Calculated properties

HSE06 run on Ag2 In2 S3 Te1 (C2) finished: theoretical bandgap energy = 1.36 eV
sX-LDA run on C3 Cl6 (P-1) finished: theoretical bandgap energy = 4.09 eV
evGW0@r2SCAN run on C₃HClO₃ (P2₁/c) finished: theoretical bandgap energy = 8.14 eV
HSE06 run on ZrIrSi (Pnma) finished: theoretical bandgap energy = 0.00 eV [expt.: band gap 0 eV (a metal, no gap)]
PBEsol run on Heusler TiFe₂Sn finished: theoretical bandgap energy = 0.00 eV
B1WC run on F1 I1 Na1 (I4/mmm) finished: theoretical bandgap energy = 1.24 eV
HSE12+SOC run on C2 N2 Nb3 Ta1 (P3m1) finished: theoretical bandgap energy = 0.00 eV
rSCAN run on Au2 Nb1 (P6/mmm), -4.5% biaxial strain in the (11-20) plane finished: theoretical bandgap energy = 0.00 eV
PBEsol run on Ga1 O5 Sr1 Ta1 (C2/c) finished: theoretical bandgap energy = 3.55 eV
HSE06 run on B1 Ga1 In3 Sb5 (R3m), -3% uniaxial strain along [0001] finished: theoretical bandgap energy = 0.00 eV
PBEsol+DMFT run on FeCo3Si2 (C2/m), C2/m order with 41% unlike pairs finished: theoretical bandgap energy = 0.00 eV
DD-RSH-CAM run on C₁₀H₁₄O₄Pt (P-1), at 1.5 GPa finished: theoretical bandgap energy = 5.15 eV
HSEsol run on Fe1 Sn2 (Fddd) finished: theoretical bandgap energy = 0.00 eV
r2SCAN run on Rh1 Sn2 (I4/mcm) finished: theoretical bandgap energy = 0.00 eV [expt.: band gap 0 eV (C16, a metal, no gap)]
vdW-DF-C09 run on V2Se3 (C2/m), +1.6% uniaxial strain along [010], other dimensions held finished: theoretical bandgap energy = 0.00 eV
MVS run on C₁₀H₆Br₂AgI₄N₂ (P-1), at 3 GPa finished: theoretical bandgap energy = 0.00 eV